Computed values

According to DFT (PBEsol), Ca3SiS (space group P3m1) (at 2 GPa) (remark: doubtful) has a lattice constant c of 7.156 Å. According to r2SCAN meta-GGA, Hf2CN (space group R-3m) (+1% biaxial strain in the (11-20) plane) has a lattice constant c of 16.02 Å, a density of 13.08 g/cm³, a mean distance to the nearest neighbour of 2.287 Å, a shortest distance from C to its first shell of neighbours of 2.281 Å, a longest distance from C to its first shell of neighbours of 2.293 Å and a strain normal to the (11-20) plane of -0.500 %. At the DFT (PBEsol) level, potassium lithium tin nitride (KLiSnN2) (space group P-4m2, No. 115) ((100) in-plane biaxial strain of +1%) shows a lattice constant c of 6.280 Å, a density of 3.709 g/cm³, a mean distance to the nearest neighbour of 2.246 Å, a shortest distance from Li to its first shell of neighbours of 2.101 Å, a longest distance from Li to its first shell of neighbours of 2.117 Å and a strain normal to the (100) plane of -0.454 %. According to DFT (PBEsol), calcium titanium oxide (CaTiO3) (space group P4mm, No. 99) (remark: doubtful) has a lattice constant c of 4.004 Å. Experiment gives unstrained BeSO4 (I-4) a = 4.49, c = 6.9 Å (diffraction). Experiment gives unstrained BeSO4 (tetragonal, I-4) a density of 2.443 g/cm³. According to DFT (PBEsol), BeSO4 (space group I-4) (-1% uniaxial strain along [110]) has a lattice constant c of 6.946 Å, a density of 2.473 g/cm³, a mean distance to the nearest neighbour of 1.500 Å, a shortest distance from O to its first shell of neighbours of 1.477 Å, a longest distance from O to its first shell of neighbours of 1.620 Å and a mean transverse strain of 0.079 %. In the lab, unstrained BiOBr (tetragonal, P4/nmm) shows a = 3.915, c = 8.076 Å and a density of 8.08 g/cm³ (298 K). At the r2SCAN+D3(BJ) level, tetragonal BiOBr (+0.75% [100] uniaxial strain) shows a lattice constant c of 8.137 Å, a density of 8.050 g/cm³, a mean distance to the nearest neighbour of 2.608 Å, a shortest distance from O to its first shell of neighbours of 2.322 Å, a longest distance from O to its first shell of neighbours of 2.333 Å and a mean transverse strain of -0.324 %. In experiments on unstrained KMgAs (P4/nmm), a = 4.546, c = 7.716 Å. According to DFT (PBE), KMgAs (space group P4/nmm) (+3% biaxial strain in the (100) plane) has a lattice constant c of 8.105 Å, a density of 2.651 g/cm³, a mean distance to the nearest neighbour of 2.992 Å, a shortest distance from K to its first shell of neighbours of 3.528 Å, a longest distance from K to its first shell of neighbours of 3.760 Å and a strain normal to the (100) plane of -0.913 %. Measurements on unstrained HfGeO4 (I41/a) find a = 4.862, c = 10.497 Å. According to DFT (PBE), scheelite HfGeO4 (-1% [100] uniaxial strain) has a lattice constant c of 10.62 Å, a density of 8.300 g/cm³, a mean distance to the nearest neighbour of 1.848 Å, a shortest distance from Ge to its first shell of neighbours of 1.791 Å, a longest distance from Ge to its first shell of neighbours of 1.794 Å and a mean transverse strain of 0.312 %. At the DFT (PBEsol) level, Ga3PAs2 (space group P6_3mc, No. 186) ((10-10) in-plane biaxial strain of +0.8%) shows a lattice constant c of 19.64 Å, a density of 4.899 g/cm³, a mean distance to the nearest neighbour of 2.408 Å, a shortest distance from P to its first shell of neighbours of 2.381 Å, a longest distance from P to its first shell of neighbours of 2.404 Å and a strain normal to the (10-10) plane of -0.455 %. Experiment gives unstrained C (phase not stated) a density of 3.52 g/cm³ (denser of two forms listed). At the rVV10 level, C (space group R-3m) (-1% uniaxial strain along [11-20]) shows a lattice constant c of 20.61 Å, a density of 2.216 g/cm³, a mean distance to the nearest neighbour of 1.417 Å, a shortest distance from C to its first shell of neighbours of 1.417 Å, a longest distance from C to its first shell of neighbours of 1.426 Å and a mean transverse strain of 0.069 %. According to DFT (PBEsol), intermetallic CoZn (space group P-6m2, No. 187) ((0001) in-plane biaxial strain of +2.25%) (remark: doubtful) has a lattice constant c of 4.042 Å, a shortest distance from Co to its first shell of neighbours of 2.523 Å and a strain normal to the (0001) plane of -1.430 %. According to rev-vdW-DF2, Cu3GeO4 (space group Cm, No. 8) (12 GPa) (remark: doubtful) has a lattice constant c of 8.951 Å and a shortest distance from Ge to its first shell of neighbours of 1.940 Å. According to DFT (PBEsol), zirconium tantalum carbide (Zr4TaC5) (space group I4/mmm, No. 139) (+1.6% [100] uniaxial strain) has a lattice constant c of 23.04 Å, a density of 8.079 g/cm³, a mean distance to the nearest neighbour of 2.275 Å, a shortest distance from C to its first shell of neighbours of 2.213 Å, a longest distance from C to its first shell of neighbours of 2.381 Å and a mean transverse strain of -0.345 %. Measurements on unstrained SiC (2H wurtzite, P63mc) find a density of 3.2 g/cm³ (single crystal, X-ray density, X-ray diffraction). Measurements on unstrained SiC (α, wurtzite, P63mc) find a = 3.081, c = 5.039 Å. According to DFT (PBEsol), 2H-SiC (space group P6_3mc, No. 186) ((10-10) in-plane biaxial strain of -1.2%) has a lattice constant c of 4.990 Å, a density of 3.279 g/cm³, a mean distance to the nearest neighbour of 1.871 Å, a shortest distance from C to its first shell of neighbours of 1.871 Å, a longest distance from C to its first shell of neighbours of 1.880 Å and a strain normal to the (10-10) plane of 0.413 %. At the r2SCAN meta-GGA level, strontium zirconium titanium oxide (Sr2ZrTiO6) (space group I4/m, No. 87) (-1.5% [110] uniaxial strain) shows a lattice constant c of 8.147 Å, a density of 5.307 g/cm³, a mean distance to the nearest neighbour of 2.101 Å, a shortest distance from Ti to its first shell of neighbours of 1.939 Å, a longest distance from Ti to its first shell of neighbours of 1.982 Å and a mean transverse strain of 0.314 %. According to DFT (PBE), Ge7Si3 (space group R3m) (-0.5% biaxial strain in the (11-20) plane) has a lattice constant c of 48.73 Å, a density of 4.378 g/cm³, a mean distance to the nearest neighbour of 2.422 Å, a shortest distance from Ge to its first shell of neighbours of 2.418 Å, a longest distance from Ge to its first shell of neighbours of 2.482 Å and a strain normal to the (11-20) plane of 0.211 %.